DFT results

Formula & Space group & Case & Method & Remark & Result & lab value \\
\hline
BeHg$_{4}$SSe$_{4}$ & R3m, #160 & - & HSE06 hybrid DFT & - & m$_{e}$* 0.04 m0 & - \\
Zn3SeTe2 & P63mc & - & HSE06 hybrid DFT & - & m$_{e}$* 0.14 m0 & - \\
V$_{2}$Co$_{3}$Al & P4/mmm, #123 & - & r2SCAN meta-GGA & - & density of states within about 0.4 eV of the Fermi energy 0.569 states/eV per atom; spin polarization near E$_{F}$ 80.04 %; highest zone-center phonon frequency of the computed cell 351.0 cm^-1; largest atomic spin magnetic moment 1.534 μB & - \\
BaAg$_{2}$Sn$_{2}$ & I4/mmm, #139 & +1.5% biaxial strain parallel to (100) & DFT (PBEsol) & without LO-TO splitting & maximum zone-center phonon frequency (no LO-TO splitting) 148 cm^-1 & - \\
chalcopyrite CuGaS2 & I-42d & -0.75% biaxial strain in the (001) plane & DFT (PBEsol) & - & strain energy 0.675 meV/atom; mean biaxial stress (tension positive) -0.793 GPa & - \\
LiSrSb & P4/nmm & - & r2SCAN meta-GGA & - & V/N 27.9 A^3/atom & LiSrSb (Pnma): volume = 27.29 Å³/atom (diffraction) \\
palmierite-type barium orthovanadate & - & at 8 GPa & B1WC & - & calculated lowest direct bandgap 5.535 eV & Ba3V2O8 (R-3m) at ambient pressure: band gap = 3.8 eV (powder, diffuse reflectance) \\
iodine & P2/c, #13 & -1% biaxial strain parallel to (001) & rVV10 & - & softest optical mode frequency at q = 0 (negative if unstable) 27.16 cm^-1 & - \\
ScF3 & Pm-3m & - & DFT (PBEsol) & without LO-TO splitting & maximum zone-center phonon frequency (no LO-TO splitting) 451 cm^-1 & highest zone-centre phonon = 520 cm⁻¹ (powder, infrared absorption band) \\
LaReSi2 & Cmcm & - & SevenNet-0 (machine-learned potential) & - & V/N 19.7 A^3/atom & - \\
ordered In$_{0.75}$Ga$_{0.25}$Se$_{0.75}$S$_{0.25}$ & Cm, #8 & at 6 GPa & r2SCAN+D3(BJ) & without LO-TO splitting & maximum zone-center phonon frequency (no LO-TO splitting) 317 cm^-1 & - \\
BaMgO$_{2}$ & P4/nmm, #129 & - & HSE06 hybrid DFT & - & calculated bandgap 4.19 eV & - \\
K$_{2}$PtF$_{4}$Cl$_{2}$ & I4/mmm, #139 & - & DFT (PBEsol) & - & V/N 19.3 A^3/atom & - \\
Ag$_{7}$Sn & Fm$\bar{3}$m, #225 & +0.5% biaxial strain parallel to (111) & DFT (PBEsol) & without LO-TO splitting & maximum zone-center phonon frequency (no LO-TO splitting) 172 cm^-1 & - \\
beta-germanium nitride & - & - & M05-2X & - & calculated lowest direct bandgap 7.131 eV & - \\
LaCuP$_{2}$ & I$\bar{4}$m2, #119 & - & PBEsol+SOC & - & density of states within about 0.2 eV of the Fermi energy 0.219 states/eV per atom & - \\